First-principles data

Compound & Space group & Method & Remark & Result & experiment \\
\hline
rhombohedral Bi3Fe2NiS8 & R3m, No. 160 & PBE & doubtful & D_calc 5.616 g cm⁻³; average nearest-neighbour interatomic distance 2.390 Å; cell length a 7.532 Å; unit-cell parameter c 19.02 Å; mean nearest-neighbour (NN) distance of iron for a coordination number of 4 2.395 Å; mean nearest-neighbour (NN) distance of nickel for a coordination number of 4 2.262 Å & - \\
thortveitite-type Mn2P2O7 & C2/m & PBE & - & D_calc 3.615 g cm⁻³; average nearest-neighbour interatomic distance 1.654 Å; cell length a 6.727 Å; b lattice parameter 8.656 Å; unit-cell parameter c 4.603 Å; lattice angle β of the conventional cell 103.3 ° & density = 3.71 g/cm³, a = 6.62, b = 8.578, c = 4.538 Å (powder, 296 K, X-ray diffraction, on the paper's own axes) \\
monoclinic Cd3HgTe3S & Cm, No. 8 & PBEsol & - & D_calc 6.215 g cm⁻³; average nearest-neighbour interatomic distance 2.677 Å; cell length a 16.57 Å; b lattice parameter 4.485 Å; unit-cell parameter c 7.741 Å; lattice angle β of the conventional cell 117.8 ° & - \\
tetragonal Li4MnVCo2P4 & I-42m, No. 121 & PBE & - & D_calc 3.724 g cm⁻³; average nearest-neighbour interatomic distance 2.383 Å; cell length a 5.258 Å; unit-cell parameter c 12.11 Å; mean nearest-neighbour (NN) distance of manganese for a coordination number of 4 2.260 Å; mean nearest-neighbour (NN) distance of vanadium for a coordination number of 4 2.318 Å & - \\
orthorhombic SnGeCSi5 & Amm2, No. 38 & PBEsol & - & D_calc 4.002 g cm⁻³; average nearest-neighbour interatomic distance 2.201 Å; cell length a 3.596 Å; b lattice parameter 8.153 Å; unit-cell parameter c 9.730 Å; mean nearest-neighbour (NN) distance of germanium for a coordination number of 4 2.599 Å & - \\
orthorhombic AlGa3N2As2 & Fmm2, No. 42 & PBEsol & - & D_calc 5.299 g cm⁻³; average nearest-neighbour interatomic distance 2.100 Å; cell length a 7.129 Å; b lattice parameter 7.183 Å; unit-cell parameter c 10.13 Å; mean nearest-neighbour (NN) distance of gallium for a coordination number of 2 2.069 Å & - \\
hexagonal BaSrH3NO6 & P-6, No. 174 & PBE & - & D_calc 3.674 g cm⁻³; average nearest-neighbour interatomic distance 1.368 Å; cell length a 6.895 Å; unit-cell parameter c 3.711 Å; mean nearest-neighbour (NN) distance of barium for a coordination number of 15 2.970 Å; mean nearest-neighbour (NN) distance of strontium for a coordination number of 15 2.816 Å & - \\
trigonal Al2InGa9Se12 & P31m, No. 157 & PBE+D3(BJ) & - & D_calc 4.797 g cm⁻³; average nearest-neighbour interatomic distance 2.468 Å; cell length a 6.561 Å; unit-cell parameter c 16.19 Å; mean nearest-neighbour (NN) distance of indium for a coordination number of 4 2.641 Å; mean nearest-neighbour (NN) distance of aluminum for a coordination number of 4 2.453 Å & - \\
cubic Ta4Fe4Bi3Sb & P-43m, No. 215 & r²SCAN & - & D_calc 12.98 g cm⁻³; average nearest-neighbour interatomic distance 2.592 Å; cell length a 6.009 Å; mean nearest-neighbour (NN) distance of antimony for a coordination number of 4 2.572 Å; mean nearest-neighbour (NN) distance of bismuth for a coordination number of 4 2.612 Å & - \\
orthorhombic HfZr2NbTi4Si8 & Pmm2, No. 25 & PBE & - & D_calc 5.635 g cm⁻³; average nearest-neighbour interatomic distance 2.643 Å; cell length a 3.734 Å; b lattice parameter 7.631 Å; unit-cell parameter c 8.996 Å; mean nearest-neighbour (NN) distance of zirconium for a coordination number of 12 2.883 Å & - \\
monoclinic NbMo3S3Se5 & Pm, No. 6 & PBE+D3(BJ) & - & D_calc 6.314 g cm⁻³; average nearest-neighbour interatomic distance 2.459 Å; cell length a 5.658 Å; b lattice parameter 3.268 Å; unit-cell parameter c 12.40 Å; lattice angle β of the conventional cell 90.58 ° & - \\
orthorhombic InGaAsP & Pmc21, No. 26 & PBE & - & D_calc 4.827 g cm⁻³; average nearest-neighbour interatomic distance 2.461 Å; cell length a 4.128 Å; b lattice parameter 7.154 Å; unit-cell parameter c 6.767 Å; mean nearest-neighbour (NN) distance of phosphorus for a coordination number of 4 2.482 Å & - \\
corundum-type Ti2O3 & R-3c & PBE & - & D_calc 4.535 g cm⁻³; average nearest-neighbour interatomic distance 2.021 Å; cell length a 5.101 Å; unit-cell parameter c 14.01 Å; mean nearest-neighbour (NN) distance of titanium for a coordination number of 6 2.050 Å & density = 4486 kg/m³ (corundum type), a = 5.148, c = 13.63 Å (corundum type) \\
monoclinic LuAl3O6 & Cm, No. 8 & PBE & - & D_calc 5.296 g cm⁻³; average nearest-neighbour interatomic distance 1.835 Å; cell length a 12.40 Å; b lattice parameter 3.103 Å; unit-cell parameter c 5.874 Å; lattice angle β of the conventional cell 102.5 ° & - \\
ZrHfO4 & I41/a & PBEsol & - & D_calc 8.438 g cm⁻³; average nearest-neighbour interatomic distance 2.060 Å; cell length a 5.048 Å; unit-cell parameter c 10.31 Å; mean nearest-neighbour (NN) distance of hafnium for a coordination number of 4 2.056 Å & - \\
Hg2MgZn2S2Te3 & Pm & PBEsol & - & D_calc 5.992 g cm⁻³; average nearest-neighbour interatomic distance 2.575 Å; cell length a 7.409 Å; b lattice parameter 4.272 Å; unit-cell parameter c 17.74 Å; lattice angle β of the conventional cell 98.08 ° & - \\